Benchmark for MgCe2Cu2 (P4/mbm)

Lattice constant c. Calculations give 3.597 Å with DFT (PBEsol). Experiment gives 3.872 Å (X-ray diffraction).

Lattice constant a. Calculations give 7.687 Å with DFT (PBEsol). Experiment gives 7.874 Å (X-ray diffraction).